Simulation summary

| formula | symmetry | case | functional | remark | result | experimental value |
|---|---|---|---|---|---|---|
| Ta2SiGe3 | C2 | - | LDA | - | density of states within about 0.2 eV of the Fermi energy 0.310 states/eV per atom | - |
| Ru2NiAl3 | P-3m1 | +4.5% biaxial strain in the (0001) plane | LDA | - | average volume per atom 13.3 Å³ per atom | - |
| lithium bismuth titanium oxide (LiBiTi₂O₆) | P4mm | - | r²SCAN | - | average volume per atom 12.7 Å³ per atom | - |
| Cs2GeP2 | Ibam | -3.6% biaxial strain in the (100) plane | HSE06 | - | lowest q = 0 optical phonon frequency ν_opt (minus sign if imaginary) 37.82 1/cm | - |
| cesium lithium aluminum chloride (Cs₂LiAlCl₆) | Fm3̄m | ε_biax = +1.5% in the (111) plane | HSE06 | - | unit-cell parameter a 10.23 angstrom; mass density 3.177 g cm⁻³; mean NN distance 2.644 angstrom; shortest Al–neighbor distance in the first coordination shell 2.357 angstrom; longest Al–neighbour distance in the first coordination sphere 2.357 angstrom; lattice strain perpendicular to the (111) planes -0.650 % | - |
| silver aluminate (AgAlO₂) | Pna2₁ | ε_biax = -3.6% in the (001) plane | HSE06 | - | calculated energy band gap 2.49 eV | unstrained AgAlO2 (Pna21): band gap 2.95 eV (powder) |
| rhombohedral barium titanate | - | uniaxial strain ε = +1.5% along [112̄0] | LDA | - | average volume per atom 12.5 Å³ per atom | unstrained BaTiO3 (R3m): volume 12.83 Å³/atom (diffraction) |
| barium gallate (BaGa₂O₄) | Fd3̄m | - | r²SCAN+D4 | - | static dielectric constant 14.9 | - |
| TaNbV₃ intermetallic | Cm | at a pressure of 6 GPa | HSE12s | - | calculated energy band gap 0.00 eV | - |
| TiSi3C4 | Amm2 | - | PET-OMAD-S (machine-learned potential) | - | bulk modulus 194 GPa | - |
| Ni₅GeAs | P4/mmm | - | GGA-PBEsol | - | formation energy -0.30 eV atom⁻¹ | - |
| CaZn2Al | R-3m | - | GGA-PBEsol | - | average volume per atom 20.3 Å³ per atom | - |
| LaCuGe2Si | I4mm | - | MACE-MPA-0 (machine-learned potential) | - | bulk modulus 80 GPa | - |
| Y2HfTi3Ir4 | C222 | +1.6% uniaxial strain along [100] | PET-OMAD-S (machine-learned potential) | - | average volume per atom 19.5 Å³ per atom | - |
| cesium gallium hydride (CsGaH₂) | Cmcm | - | GGA-PBEsol | - | bulk modulus 19 GPa | - |
| BaMg₂Cu₂ intermetallic | I4/mmm | - | PET-OMat-S (machine-learned potential) | - | bulk modulus 37 GPa | - |
| elpasolite cesium silver bismuth chloride | - | - | HSE06 | - | calculated lowest direct bandgap 3.859 eV | - |
| ruthenium tungsten nitride (RuW₂N₃) | R32 | - | r²SCAN | - | average volume per atom 10.1 Å³ per atom | - |
| alumina (Al₂O₃) | R3m | ε_biax = -1.5% in the (0001) plane | r²SCAN | - | energy difference ΔE with respect to the unstrained lattice 8.210 meV per atom; mean biaxial stress (tension positive) -9.904 GPa | - |
| gold gallium selenide (AuGaSe₂) | P4₂/m | ε_biax = +2% in the (110) plane | SCAN0 | - | calculated energy band gap 4.16 eV | - |
| ScSi₂NbO₈ | I4̄m2 | - | r²SCAN | - | hole effective mass (harmonic mean over directions) 2.444 mₑ | - |
| zirconium tantalum carbide (ZrTaC₂) | P3̄m1 | - | LDA | - | average volume per atom 11.6 Å³ per atom | - |
| KLiO | P4/nmm | - | PET-OMat-S (machine-learned potential) | - | average volume per atom 14.0 Å³ per atom | - |
| MoPd₃ intermetallic | P6₃/mmc | - | r²SCAN | - | resistivity ρ at 300 K 19.2 μΩ·cm | - |
| BaZnGa₃ intermetallic | I4mm | - | HISS | - | calculated energy band gap 0.00 eV | - |
| Hf₃Zn₂Ga intermetallic | P4/mmm | - | PET-OMat-S (machine-learned potential) | without LO-TO splitting | highest Γ-point phonon frequency 189 1/cm | - |
| α-Bi₂SeO₅ | - | ε_biax = +0.8% in the (100) plane | r²SCAN+D3(BJ) | - | unit-cell parameter a 11.28 angstrom; unit-cell parameter b 16.40 angstrom; c-axis lattice parameter 5.524 angstrom; mass density 7.499 g cm⁻³; mean NN distance 1.929 angstrom; shortest O–neighbor distance in the first coordination shell 1.694 angstrom | Bi2SeO5 (Aem2): a = 11.425, b = 16.244, c = 5.487 Å (293 K, diffraction, on the paper's own axes) |
| hexagonal perovskite cesium vanadium trichloride | - | - | PBE0 | not the ground state; without LO-TO splitting | highest Γ-point phonon frequency 321 1/cm | - |
| Ta₅Mo₃ intermetallic | Pmm2 | - | GGA-PBEsol | - | lowest q = 0 optical phonon frequency ν_opt (minus sign if imaginary) 107.4 1/cm; electron-phonon coupling constant λ 0.413; electron mean free path λ (300 K) 8.600 nm | - |
| strontium lead telluride (SrPb₅Te₆) | C2/m | - | SCAN+rVV10 | - | calculated lowest direct bandgap 1.223 eV | - |
| PdPt2Te3Se3 | R3 | - | GGA-PBEsol | - | bulk modulus 71 GPa | - |
| titanium orthosilicate (TiSiO₄) | Pnc2 | - | PBEsol+U | - | hole effective mass (harmonic mean over directions) 1.426 mₑ | - |